We ran r²SCAN with spin–orbit coupling on mobile electrons in Ba3MgO8Si2 in P-3 and found that its highest power factor over relaxation time (300 K) is 10 ×10¹⁰ W/(m K² s), its highest power factor over relaxation time (600 K) is 25 ×10¹⁰ W/(m K² s) and its highest power factor over relaxation time (900 K) is 31 ×10¹⁰ W/(m K² s).
When HO5PZn2 in P-1 is calculated with r²SCAN, the Frohlich coupling (hole) is 6.9 and the Frohlich coupling (electron) is 2.3.
We ran r²SCAN on ordered Mg0.2Cd0.8Se in R3m (remark: signs depend on the cell's orientation) and found that its second-harmonic coefficient (d33) is -25.5 pm/V, its second-harmonic coefficient (d22) is 21.1 pm/V and its second-harmonic coefficient (d31) is 13.2 pm/V.
When mobile electrons in C6H8AgIN2 in P-1 is calculated with HSE06 with spin–orbit coupling, the highest power factor over relaxation time (300 K) is 7.1 ×10¹⁰ W/(m K² s), the highest power factor over relaxation time (600 K) is 11 ×10¹⁰ W/(m K² s) and the highest power factor over relaxation time (900 K) is 14 ×10¹⁰ W/(m K² s).
We ran r²SCAN+rVV10 and r²SCAN on Cd2SnSiAs4 in I-4 and found that its elastic constant (C11) is 91.9 GPa, its elastic constant (C12) is 49.4 GPa, its elastic constant (C13) is 52.3 GPa, its elastic constant (C33) is 83.3 GPa, its elastic constant (C44) is 40.0 GPa and its elastic constant (C66) is 37.6 GPa.
In experiments on La7Pd3 (P63mc), the resistivity is 201.1 μΩ cm (hexagonal Th7Fe3-type, 300 K, electrical transport). When La7Pd3 in P63mc is calculated with r²SCAN, the resistivity at 300 K is 310 μΩ cm.
We ran r²SCAN+U on CrO4V-III (at 300 K) and found that its frequency below which heat is carried in 100 nm grains (50%) is 130 cm-1 and its frequency below which heat is carried in 100 nm grains (90%) is 290 cm-1.
We ran HSE06 with spin–orbit coupling on luzonite-type In0.75Ga0.25As in P-43m and found that its undoped Seebeck coefficient with scattering by density of states (300 K) is -749 μV/K, its undoped Seebeck coefficient with scattering by density of states (600 K) is -349 μV/K and its undoped Seebeck coefficient with scattering by density of states (900 K) is -220 μV/K.
We ran HSE06 on AgBaLaO3 in P21/m and found that its electronic permittivity is 3.87, its refractive index is 1.97, its birefringence is 0.038, its reflectance below the gap is 0.106 and its electronic polarisability is 14.3 Å³ per formula unit.
When Cu2MgSiSe2S2 in C2 is calculated with r²SCAN, the elastic constant (C11) is 109 GPa, the elastic constant (C12) is 61.7 GPa, the elastic constant (C13) is 46.1 GPa, the elastic constant (C22) is 101 GPa, the elastic constant (C23) is 63.7 GPa and the elastic constant (C33) is 112 GPa.
We ran r²SCAN+rVV10 on PtSe2F in P-1 (at 300 K) and found that its median speed (heat carriers along the best direction) is 2.0 km/s and its median lifetime (heat carriers along the best direction) is 12 ps.
We ran r²SCAN+rVV10 on CsCu3S2 in P-3m1 and found that its isochoric specific heat at 298 K is 0.356 J/(g K).
When ordered Ba0.8Sr0.2F2 in I4/m is calculated with r²SCAN, the electron Frohlich coupling is 3.97, the electron polaron binding is 182 meV, the electron polaron mass is 1.3 m_e and the mean longitudinal polar phonon is 43 meV.
When mobile electrons in double perovskite CdO6Sr2Te is calculated with r²SCAN with spin–orbit coupling, the Seebeck coefficient at 300 K (doping 1e+18 per cm³) is -380 μV/K, the Seebeck coefficient at 300 K (doping 1e+19 per cm³) is -192 μV/K and the Seebeck coefficient at 300 K (doping 1e+20 per cm³) is -58 μV/K.
We ran HSE06 with spin–orbit coupling on mobile electrons in BrLuO in P4/nmm and found that its Seebeck coefficient at 900 K (doping 1e+18 per cm³) is -588 μV/K, its Seebeck coefficient at 900 K (doping 1e+19 per cm³) is -390 μV/K, its Seebeck coefficient at 900 K (doping 1e+20 per cm³) is -206 μV/K and its Seebeck coefficient at 900 K (doping 1e+21 per cm³) is -88 μV/K.
When BiSeCl in Pnma (at 300 K) is calculated with r²SCAN+rVV10, the median speed (heat carriers along the best direction) is 1.2 km/s and the median lifetime (heat carriers along the best direction) is 8.4 ps.